When a (110) slab of TiMoN [I4_1md, no. 109] (slab thickness = 7.4 Å) is calculated with LDA, the work function is 3.82 eV.
When As_Se in Cd2GeSe4 [I-4, no. 82] (1 in every 20 substituted) is calculated with r²SCAN, the net spin moment of the cell is 1 μB and the largest spin moment on one atom is 0.395 μB.
When Au3In2Sb [C2/m] is calculated with v2-sregTM (remark: doubtful), the density of states within about 0.4 eV of the Fermi level is 0.384 states/eV per atom.
We ran PBEsol on Ba3Sr3Bi2SbCl3 [Cm, no. 8] and found that its energy of formation is -1.54 eV per atom.
We ran r²SCAN on Ag3Al [P-6m2, no. 187] and found that its density of states within about 0.2 eV of the Fermi level is 0.185 states/eV per atom.
When Ga_In (site 2 of 6) in In6AlP7 [R3m, no. 160] (1 in every 18 substituted) is calculated with r2SCANh, the calculated widest gap near the Fermi level is 1.775 eV and the calculated gap between filled and empty levels is 1.775 eV.
We ran r²SCAN on a (10-11) slab of HfV6Ge6 [P6/mmm, no. 191] (slab thickness = 3.9 Å) and found that its work function is 4.58 eV.
When a (100) slab of ordered K0.2Na0.8I [Immm, no. 71] (slab thickness = 6.9 Å) is calculated with HSE12, the calculated smallest direct gap is 4.141 eV.
When V_Si^× (site 2 of 3) in La2Ni3AgSi4 [P-4m2, no. 115] (30-atom supercell, referenced to the pure elements) is calculated with HSE06 (remark: doubtful: it includes the strain energy of another functional's geometry), the defect formation energy is 2.48 eV.
We ran r²SCAN on S_O (site 3 of 3) in thortveitite-type In2Si2O7 (1 in every 28 substituted) and found that its lattice constant a is 6.678 Å, its lattice constant b is 8.760 Å, its lattice constant c is 4.742 Å, its mean distance from the doped site to its nearest neighbour is 2.071 Å and its change in volume per atom is 2.505 %.
When SrCe2Au6Ge6 [Fmmm, no. 69] is calculated with PBEsol, the density of states within about 0.4 eV of the Fermi level is 1.526 states/eV per atom, the spin polarisation near the Fermi level is 52.29 % and the largest spin moment on one atom is 0.643 μB.
When Ga substituting for Au in Au3Cu2Zn3 [P-62m] (1 in 9) is calculated with PET-OMat-S (machine-learned potential), the substitution energy is 0.31 eV.
We ran r²SCAN on a (11-20) slab of ZrPdAg [P6_3/mmc, no. 194] (slab thickness = 4.7 Å) and found that its surface energy is 1.35 J/m².
We ran PET-OMat-S (machine-learned potential) on Fe_Ge in Zr4Co7Ge6 [Im-3m, no. 229] (1 in every 12 substituted) and found that its substitution energy is 1.94 eV.
When Mn2Ir9Rh [P4/mmm, no. 123] is calculated with PBEsol, the density of states within about 0.4 eV of the Fermi level is 0.980 states/eV per atom, the spin polarisation near the Fermi level is 14.07 % and the largest spin moment on one atom is 2.091 μB.
When Zr_Ag^× in ScZrIrAg [F-43m, no. 216] (32-atom supercell, referenced to the pure elements) is calculated with r2SCAN+SOC (remark: doubtful: it includes the strain energy of another functional's geometry), the defect formation energy is 0.64 eV.
We ran r²SCAN on LaSc3Al8 [Cm, no. 8] and found that its density of states within about 0.4 eV of the Fermi level is 0.536 states/eV per atom.
We ran r²SCAN on a (010) slab of Ru3CuAl8 [Immm, no. 71] (slab thickness = 4.2 Å) and found that its surface energy is 1.74 J/m².
When BaAuGe [P2_13, no. 198] is calculated with PBEsol, the density of states within about 0.4 eV of the Fermi level is 0.480 states/eV per atom.
When Si_B in Sr3B2O6 [R-3c, no. 167] (1 in every 8 substituted) is calculated with r²SCAN, the net spin moment of the cell is 1 μB and the largest spin moment on one atom is 0.093 μB.
We ran r2SCAN+SOC on Hg substituting for In in BaAuZnIn [R3m] (1 in 8) (remark: doubtful: it includes the strain energy of another functional's geometry) and found that its substitution energy is -0.01 eV.
We ran MACE-MPA-0 (machine-learned potential) on Sr2CdO3 [Immm, no. 71] and found that its energy of formation is -2.29 eV per atom.
In the lab, SrTl (Pm-3m) shows a volume of 32.92 Å³/atom (diffraction). When SrTl [Pm-3m, no. 221] is calculated with r2SCAN+D3(BJ), the volume is 32.9 Å³ per atom.
Measurements on BaZrO3 (Pm-3m) find a shear modulus of 103 GPa (cubic perovskite), a Young's modulus of 240.5 GPa (polycrystal, 96% dense, 298 K) and a Poisson's ratio of 0.237 (polycrystal, 96% dense, 298 K). We ran PBEsol on cubic BaZrO3 and found that its shear modulus (Hill average) is 98.24 GPa, its Young's modulus (Hill average) is 245.5 GPa, its elastic constant C11 is 325.5 GPa, its elastic constant C12 is 82.29 GPa, its elastic constant C44 is 85.14 GPa and its Poisson's ratio (Hill average) is 0.249.
When Sr_Rh in WRh3 [P6_3/mmc, no. 194] (8.33% Sr-doped) is calculated with HSE06, the density of states within about 0.4 eV of the Fermi level is 0.556 states/eV per atom.
We ran r²SCAN on a (11-20) slab of Ga2Al2BAs5 [R3m, no. 160] (slab thickness = 7.8 Å) and found that its electron affinity is 4.13 eV.
When a (100) slab of Ni4Zn3Ge [I4/mmm, no. 139] (slab thickness = 9.6 Å) is calculated with LDA (remark: doubtful: it includes the strain energy of another functional's geometry), the surface energy is 2.23 J/m².
We ran PBEsol on ordered Mg1.5Zn0.5In [P4/mmm, no. 123] and found that its elastic constant C33 is 74.48 GPa, its elastic constant C44 is 12.77 GPa, its Poisson's ratio (Hill average) is 0.327, its longitudinal speed of sound in a polycrystal is 3.866 km/s, its transverse speed of sound in a polycrystal is 1.960 km/s and its elastic Debye temperature is 237.9 K.
We ran HSE06 on N substituting for C (next to 6 Zr) in HfZr3C4 [R-3m] (1 in 16) and found that its density of states within about 0.4 eV of the Fermi level is 0.109 states/eV per atom.
When a (001) slab of NiSbTe [P2_13, no. 198] (slab thickness = 9.4 Å) is calculated with MS-PBEl, the density of states within about 0.2 eV of the Fermi level is 0.464 states/eV per atom.
In experiments on CuBS2 (I-42d), the optical gap is 3.61 eV (at an unstated temperature, by diffuse reflectance, on a powder). When In_B in chalcopyrite CuBS2 (1 in every 8 substituted) is calculated with MS1, the calculated widest gap near the Fermi level is 2.128 eV and the calculated gap between filled and empty levels is 2.128 eV.
In experiments on Zr2Ga (I4/mcm), the formation enthalpy is -160 kJ/mol, or -0.553 eV per atom (give or take 0.022, by direct synthesis calorimetry). When Zr2Ga [P6_3/mmc, no. 194] is calculated with r2SCAN+rVV10, the energy of formation is -0.52 eV per atom.